Calculated properties

formula	space group	system	method	remark	result	experimental value
HfV2WO10	P4	P = 2.5 GPa	AM05	-	calculated lowest direct band-gap energy E_dir 1.086 eV	-
AgInTe2	P3m1	+0.8% isotropic strain within the (0001) plane	PBEsol	-	volume 33.5 A^3/atom	unstrained AgInTe2 (I-42d): volume = 33.02 Å³/atom (diffraction)
Cu4NiAl5	P4/mmm	-	r²SCAN	-	formation enthalpy -0.30 eV/atom	-
MgHf2C	R3m	-	RPA@PBEsol	doubtful: it includes the strain energy of another functional's geometry	formation enthalpy -0.48 eV/atom	-
Na2H4ScO4Cl	P4/nmm	-	G0W0+BSE	-	electron–hole binding energy of the lowest direct excitonic state 1.582 eV; first bright exciton energy E_X 6.005 eV; refractive index n at 589 nm with electron-hole interaction 1.635	-
Nb6AlSnC2	Fm-3m	-	HSE06	doubtful: it includes the strain energy of another functional's geometry	formation enthalpy -0.24 eV/atom	-
YScTi4Co2	Pm	P = 5 GPa	PET-MAD-S 1.6 (machine-learned potential)	-	volume 16.9 A^3/atom	-
ordered Hf0.5Zr0.5O2	Cmmm	-	BEEF-vdW	-	volume 13.0 A^3/atom	-
Ba2CdPBi	Cmc2_1	-	SCAN+rVV10	-	CBM effective mass 0.12 m0	-
BaPd2S4	P2_1/m	-	MACE-MPA-0 (machine-learned potential)	-	formation enthalpy -0.83 eV/atom	-
Ti2VAu	Ama2	-	PET-OMat-S (machine-learned potential)	without LO-TO splitting	highest Γ-point phonon frequency 306 1/cm	-
Re3Ir	Pm-3m	on the lattice of Mn3Ir	BEEF-vdW	-	DOS within ~0.2 eV of E_F 0.612 states/eV per atom; ⟨v_F⟩ 6.663 10⁵ m/s; shear modulus (VRH average) 375.9 GPa; aggregate Young's modulus Y (VRH) 986.4 GPa; elastic modulus C11 1171 GPa; elastic modulus C12 726.4 GPa	-
Ag2MgSiS4	Pmn2_1	at the lattice parameters of Ag2CdSiS4	r²SCAN	-	hole effective mass (harmonic mean over directions) 1.077 m0	-
C2H8N2	P21/c	at 1 GPa	PET-OMAD-S+D3(BJ) (machine-learned potential)	-	volume 6.1 A^3/atom	C2H8N2 (P21/c) at ambient pressure: volume = 6.74 Å³/atom (296 K, diffraction)
Pb2BiInS5	Cmc21	-	r²SCAN	-	hole effective mass (harmonic mean over directions) 0.592 m0	-
WTi2Si2C5	R3m	-	r²SCAN	-	DOS within ~0.2 eV of E_F 0.325 states/eV per atom	-